DFT results

iron palladium (No. 194)
functional: MEAM (force field)
atomic volume: 13.6 Å^3/atom

LaTiO3 (P3m1)
functional: r2SCAN
atomic volume: 13.3 Å^3/atom
experiment: LaTiO3 (Pm-3m): volume = 12.05 Å³/atom (diffraction)

InAlO3 (No. 161), +1.5% biaxial strain in the (0001) plane
functional: PBEsol
atomic volume: 10.4 Å^3/atom

β-germanium nitride, -0.75% biaxial strain in the (0001) plane
functional: PET-MAD-S 1.6 (machine-learned potential)
atomic volume: 12.2 Å^3/atom